Calculated properties

GaV$_4$S$_8$ in F$\bar{4}$3m
functional: RPBE
spin moment of V: 1.10 μB
experiment: GaV4S8 (rhombohedral lacunar spinel, R3m): ordered moment = 0.22 μB (for V, 1.5 K, powder neutron diffraction)

O3-LiVO$_2$
functional: r2SCAN
spin moment of V: 1.41 μB

NaV$_2$O$_4$ in C2/c
functional: MS2
spin moment of V: 1.07 μB

D022 VNi$_3$
functional: r2SCAN
spin moment of V: 0.00 μB
spin moment of Ni: 0.00 μB

LaVI$_5$O$_{16}$ in P2$_1$/c
functional: SCAN
spin moment of V: 0.71 μB

calcite-type VBO$_3$
functional: PBE+U
spin moment of V: 1.61 μB

alpha-VIr in Cmmm
functional: B3LYP
spin moment of V: 0.74 μB

corundum-type V2O3 in R-3c
functional: PBE+D3
spin moment of V: 1.08 μB
experiment: ordered moment = 1.2 μB (for V)

NaVSi2O6 in C2/c
functional: r²SCANh
spin moment of V: 1.51 μB

BaV$_6$O$_{11}$ in P6$_3$/mmc
functional: vdW-DF2
spin moment of V: 1.36 μB

VCo3 in P63/mmc
functional: vdW-DF2
spin moment of V: 0.00 μB
spin moment of Co: 0.00 μB

V in Im$\bar{3}$m
functional: HSE06+D3
spin moment of V: 0.53 μB

Heusler Ni2VSn in Fm-3m
functional: vdW-DF3-opt2
spin moment of V: 0.94 μB

rock-salt VN in Fm-3m
functional: revPBE+D3
spin moment of V: 0.00 μB

lacunar spinel AlV$_4$S$_8$ in F$\bar{4}$3m
functional: r²SCAN+rVV10
spin moment of V: 1.15 μB

C15 HfV$_2$ in Fd$\bar{3}$m
functional: r2SCAN
spin moment of V: 1.08 μB

A15 V$_3$Ga in Pm$\bar{3}$n
functional: LDA
spin moment of V: 0.00 μB

V6O13 in C2/m
functional: optB88-vdW
spin moment of V: 0.72 μB
spin moment of O: 0.11 μB

C15 ZrV$_2$ in Fd$\bar{3}$m
functional: r²SCAN+D4
spin moment of V: 1.15 μB

Rh2VSn in I4/mmm
functional: PBEsol
spin moment of V: 1.02 μB

1T-VCl$_2$
functional: r²SCANh
spin moment of V: 2.48 μB

A15-type V$_3$Ge
functional: r2SCAN
spin moment of V: 0.12 μB

Magnéli phase V$_4$O$_7$
functional: optB86b-vdW
spin moment of V: 1.24 μB

TiAl3-type VPt$_3$
functional: MS2
spin moment of V: 1.11 μB
spin moment of Pt: 0.08 μB
experiment: VPt3 (phase not stated): ordered moment = 1 μB (for V, 1.7 K, atomically ordered)

VCl3 in R-3
functional: PBEsol
spin moment of V: 1.66 μB

cubic GaV$_4$Se$_8$
functional: r²SCAN+D4
spin moment of V: 1.27 μB

cubic V$_3$Si
functional: PBE+D3
spin moment of V: 0.00 μB

VMoO$_5$ in P4/n
functional: vdW-DF3-opt2
spin moment of V: 0.48 μB
experiment: ordered moment = 0.41 μB (for V, 2 K, neutron powder diffraction)

MoPt2-type VPt$_2$ in Immm
functional: optB86b-vdW
spin moment of V: 0.00 μB

A15 V$_3$Sn
functional: r²SCAN+rVV10
spin moment of V: 1.45 μB

hexagonal VSi$_2$
functional: HSEsol
spin moment of V: 0.37 μB